| compound | symmetry | system | functional | remark | result | experiment |
|---|---|---|---|---|---|---|
| berndtite (S2Sn) | P-3m1 | biaxially strained by -1% in the (0001) plane | LDA (VWN) | - | computed energy band gap 1.09 eV | S2Sn (P-3m1): band gap = 2.1 eV (n-type) |
| monoclinic FeLi2MnO4 | P2 | - | DFT (PBE) | - | ΔH_f -1.71 eV atom⁻¹ | - |
| tetragonal HfO8Si2Sn | I-4m2 | - | DFT (PBE) | doubtful: it includes the strain energy of another functional's geometry | ΔH_f -2.57 eV atom⁻¹ | - |
| hexagonal KLiSe2 | P63/mmc | - | DFT (PBEsol) | - | electron effective mass m* 0.51 m0 | - |
| tetragonal AuI | P42/ncm | biaxially strained by +1.5% in the (001) plane | PBE+D3(BJ) | - | relative change in the (001) interplanar spacing -1.567 % | - |
| monoclinic Ge2MoSi2Ti | C2 | - | DFT (PBEsol) | - | N(E) within ~0.2 eV of E_F 0.457 states/eV per atom | - |
| trigonal Cd2SeTe | P3m1 | biaxially strained by -1.5% in the (11-20) plane, cell otherwise fixed | HSE06@PBE | - | computed energy band gap 1.03 eV | - |
| tetragonal LaO3Sc | I4/mcm | at 10 GPa | DFT (PBEsol) | - | relative volume variation -5.218 % | - |
| cubic MnSi | P213 | same cell size and shape as MnGe | r2SCAN meta-GGA | - | computed energy band gap 0.00 eV | unstrained MnSi (P213): band gap = 0 eV (a metal, no gap) |
| tetragonal MgO4Sn3 | P4mm | same cell size and shape as CdSn3O4 | DFT-LDA | - | computed energy band gap 1.16 eV | - |
| Ta6Mo | C2/m | +3% uniaxial strain along [010], other dimensions held | SevenNet-0 (machine-learned potential) | - | strain energy 11.67 meV per atom; uniaxial normal stress (compression negative) 6.669 GPa | - |
| tetragonal PtSi2Ta | P4/mmm | - | PBE+SOC | - | N(E) within ~0.2 eV of E_F 0.508 states/eV per atom; avg. Fermi velocity v_F 5.070 10⁵ m/s | - |
| rhombohedral NaSe2Y | R-3m | - | DFT (PBE) | - | computed minimum vertical band gap 2.779 eV | - |
| EuIr3Ga2 | P6/mmm | - | PBE+U | - | ΔH_f -0.49 eV atom⁻¹ | - |
| rhombohedral Ca3O6W | R-3 | biaxially strained by +2% in the (0001) plane | HSE06@PBE | - | computed energy band gap 5.13 eV | unstrained Ca3O6W (P21/c): band gap = 3.6 eV (powder, diffuse reflectance) |
| wurtzite InN | - | under uniaxial strain of -0.5% in the [0001] direction | DFT (PBEsol) | - | minimum optical phonon frequency ω_min at the Γ point (imaginary modes negative) 83.94 cm^-1 | - |